Calculated properties

Compound, Symmetry, System, lab value, Functional, Remark, Result
vacancy-ordered double perovskite Cs2TeCl6, Fm-3m, -, -, DFT-PBEsol, doubtful: two programs disagree under PBEsol, v_L (polycrystal) 2.329 km/s
Y2TiMoCSi2, "Cm, No. 8", -, -, r2SCAN+rVV10, -, formation energy per atom -0.73 eV per atom
V2Ir3Cd, "P4/mmm, No. 123", -, -, PET-OMAD-S (machine-learned potential), -, lowest zone-center optical phonon frequency (negative if imaginary) 58.40 cm^-1
Ru7Rh, P-6m2, -, -, r2SCAN+rVV10, -, density of states within about 0.2 eV of the Fermi energy 0.799 states/eV per atom
HgSe, I-43m, -, HgSe (F-43m): refractive index = 3.46 (at 589 nm), r2SCAN+rVV10, -, R(589 nm) 27.67 %; real part of the complex refractive index at 589 nm 3.001; imaginary part of the refractive index at 589 nm 0.767; real part of the complex refractive index at 193 nm 2.010; imaginary part of the refractive index at 193 nm 1.224
C7H8N4S, P21, -3% biaxial strain in the (001) plane, -, RS-DDH, -, calculated minimum direct energy gap 5.082 eV
Zr6CuSn, "Pm-3, No. 200", "+2% strain along the [111] axis, no transverse cell relaxation", -, DFT-PBEsol, -, "density of states within about 0.2 eV of the Fermi energy 0.711 states/eV per atom; strain energy 3.605 meV per atom; uniaxial stress (+ tensile, − compressive) 3.260 GPa"
SiGe, "P-6m2, No. 187", under biaxial strain of -0.75% in the (10-10) plane, "Si0.5Ge0.5 (diamond-type random alloy, Fd-3m): highest zone-centre phonon = 490 cm⁻¹ (film, 300 K, Raman scattering)", PET-MAD-S 1.6 (machine-learned potential), without LO-TO splitting, highest Γ-point phonon frequency 474 cm^-1
In2AlN2P, "P3m1, No. 156", -, -, DFT (r2SCAN), -, density of states within about 0.4 eV of the Fermi energy 0.049 states/eV per atom
Tl3AsTe3, "R3m, No. 160", -, -, DFT-PBEsol, -, volume per atom 32.0 A^3/atom
Hf4NbCrN6, "Amm2, No. 38", -, -, DFT (r2SCAN), doubtful: two programs disagree under PBEsol, spin polarisation of the electronic states near the Fermi level 11.62 %; max. atomic spin moment m_s 2.855 Bohr magnetons
D024 TiPt3, -, under biaxial strain of +1% in the (0001) plane, "unstrained TiPt3 (D0_24, Ni3Ti type, P63/mmc): a = 5.52, c = 9.029 Å", DFT (r2SCAN), -, lattice constant a 5.612 Å; unit-cell edge length c 8.977 Å; ρ 17.18 g/cm³; ⟨d_NN⟩ 2.768 Å; shortest Pt–X distance (X in the first shell) 2.768 Å; d_max from Pt to its first coordination shell 2.807 Å